{"compound": "orthorhombic Ca3Mn2O7", "space_group": "Cmc21, #36", "method": "r²SCANh", "remark": "not the ground state", "calculated largest Eg near the Fermi energy [eV]": 1.763, "calculated HOMO-LUMO gap [eV]": 1.763, "largest local magnetic moment (spin contribution) [Bohr magnetons]": 2.659, "experiment": "band gap = 1.29 eV (polycrystal, 295 K, diffuse reflectance)"}
{"compound": "trigonal Mg3Y3Rh2Zn", "space_group": "P31m, #157", "method": "r²SCAN+rVV10", "DOS within ~0.4 eV of EF [states/eV per atom]": 0.622}
{"compound": "tetragonal Ti2VAu", "space_group": "P4/mmm, #123", "system": "Cd dopant on an Au site (Cd(Au)), 1 in 8", "method": "HSE06", "DOS within ~0.4 eV of EF [states/eV per atom]": 0.792}
{"compound": "monoclinic WIrRh(010) slab", "space_group": "P21/m, #11", "system": "10.8 Å film", "method": "HISS", "remark": "doubtful: it includes the strain energy of another functional's geometry", "surface energy [J/m²]": 3.03}
{"compound": "tolovkite (IrSbS)", "space_group": "P213, #198", "system": "P dopant on a S site (PS), 1 in 8", "method": "SevenNet-0 (machine-learned potential)", "substitution energy [eV]": 0.02}
{"compound": "SrAuP", "space_group": "I-4m2", "system": "neutral P vacancy, 30-atom cell", "method": "r2SCAN", "DOS within ~0.4 eV of EF [states/eV per atom]": 0.214}
{"compound": "tetragonal Rb2TeO4", "space_group": "I4/mmm, #139", "system": "neutral H interstitial (H(i)), 35-atom cell, from the pure elements", "method": "HSE06", "remark": "doubtful: it includes the strain energy of another functional's geometry", "formation enthalpy [eV]": 0.35}
{"compound": "trigonal ZrSn2S6", "space_group": "P-31m, #162", "system": "sheet, 1 layer", "method": "GW (G0W0 from PBE)", "calculated E_gap [eV]": 2.41}
{"compound": "orthorhombic GaAl4Se7", "space_group": "Pmn21, #31", "system": "neutral vacant Al site (VAl) (site 1 of 2), 24-atom cell, from the pure elements", "method": "HSE06", "remark": "doubtful: it includes the strain energy of another functional's geometry", "formation enthalpy [eV]": 3.00}
{"compound": "RuRhCoAl3", "space_group": "P3m1", "system": "(11-20) surface, 6.2 Å film", "method": "MACE-MPA-0 (machine-learned potential)", "surface energy [J/m²]": 2.10}
{"compound": "MoIr5", "space_group": "C2/m", "system": "(110) surface, 10.4 Å film", "method": "MS-PBEl", "remark": "doubtful: it includes the strain energy of another functional's geometry", "surface energy [J/m²]": 3.45}
{"compound": "monoclinic BaLa2SnO6", "space_group": "P21/c, #14", "method": "HSE06", "calculated largest Eg near the Fermi energy [eV]": 5.085, "calculated HOMO-LUMO gap [eV]": 5.085}